{"compound": "IrLaSi3", "space_group": "I4mm", "system": "-3% biaxial strain in the (001) plane", "method": "DFT-PBEsol", "remark": "without LO-TO splitting", "maximum zone-center phonon frequency (no LO-TO splitting) [1/cm]": 402}
{"compound": "InTaPCl", "system": "two-dimensional crystal, +3% biaxial strain in its plane", "method": "DFT-PBE", "remark": "without LO-TO splitting", "maximum zone-center phonon frequency (no LO-TO splitting) [1/cm]": 417}
{"compound": "ε-FeSi", "space_group": "P213", "method": "SevenNet-l3i5 (machine-learned potential)", "remark": "without LO-TO splitting", "maximum zone-center phonon frequency (no LO-TO splitting) [1/cm]": 385, "measured": "highest zone-centre phonon = 436 cm⁻¹ (cubic B20, Raman scattering)"}
{"compound": "ordered Al1.5Ga0.5O3", "space_group": "Cm", "system": "+4.5% biaxial strain in the (010) plane", "method": "DFT-PBE", "remark": "without LO-TO splitting", "maximum zone-center phonon frequency (no LO-TO splitting) [1/cm]": 731}
{"compound": "Ta3VSi4", "space_group": "Pmmm", "method": "PET-OMat-S (machine-learned potential)", "remark": "without LO-TO splitting", "maximum zone-center phonon frequency (no LO-TO splitting) [1/cm]": 401}
{"compound": "GaInS3", "space_group": "R3c", "system": "-1.5% biaxial strain in the (0001) plane", "method": "SevenNet-l3i5+D3(BJ) (machine-learned potential)", "remark": "without LO-TO splitting", "maximum zone-center phonon frequency (no LO-TO splitting) [1/cm]": 353}
{"compound": "OsMg2H6", "space_group": "Fm-3m", "system": "-1.5% biaxial strain in the (111) plane", "method": "DFT-PBEsol", "remark": "without LO-TO splitting", "maximum zone-center phonon frequency (no LO-TO splitting) [1/cm]": 2109}
{"compound": "Sn2AlCuP4", "space_group": "I-4", "method": "PET-MAD-S 1.6 (machine-learned potential)", "remark": "without LO-TO splitting", "maximum zone-center phonon frequency (no LO-TO splitting) [1/cm]": 415}
{"compound": "ordered Si0.5Ge0.5", "space_group": "Ama2", "system": "+1% uniaxial strain along [010]", "method": "Tersoff (force field)", "remark": "without LO-TO splitting", "maximum zone-center phonon frequency (no LO-TO splitting) [1/cm]": 494, "measured": "Si0.5Ge0.5 (diamond-type random alloy, Fd-3m): highest zone-centre phonon = 490 cm⁻¹ (film, 300 K, Raman scattering)"}
{"compound": "Al2AsSb", "space_group": "R3m", "method": "PET-OMat-S+D3(BJ) (machine-learned potential)", "remark": "without LO-TO splitting", "maximum zone-center phonon frequency (no LO-TO splitting) [1/cm]": 364}
{"compound": "KBS2", "space_group": "R3m", "method": "PET-OMat-S (machine-learned potential)", "remark": "without LO-TO splitting", "maximum zone-center phonon frequency (no LO-TO splitting) [1/cm]": 901}
{"compound": "SnRuSr2O6", "space_group": "I4/m", "method": "SevenNet-0 (machine-learned potential)", "remark": "without LO-TO splitting", "maximum zone-center phonon frequency (no LO-TO splitting) [1/cm]": 707}
{"compound": "PdNaPSe4", "space_group": "I4/mcm", "method": "PET-OMAD-S (machine-learned potential)", "remark": "without LO-TO splitting", "maximum zone-center phonon frequency (no LO-TO splitting) [1/cm]": 447}
{"compound": "PtTe2", "space_group": "P-3m1", "system": "-1% biaxial strain in the (10-10) plane", "method": "rev-vdW-DF2", "remark": "without LO-TO splitting", "maximum zone-center phonon frequency (no LO-TO splitting) [1/cm]": 166}
{"compound": "potarite (HgPd)", "space_group": "P4/mmm", "system": "+4.5% biaxial strain in the (001) plane", "method": "DFT-PBE", "remark": "without LO-TO splitting", "maximum zone-center phonon frequency (no LO-TO splitting) [1/cm]": 141}
{"compound": "AlB2-type VB2", "space_group": "P6/mmm", "system": "+1.6% uniaxial strain along [1-100], other dimensions held", "method": "DFT-PBE", "remark": "without LO-TO splitting", "maximum zone-center phonon frequency (no LO-TO splitting) [1/cm]": 904}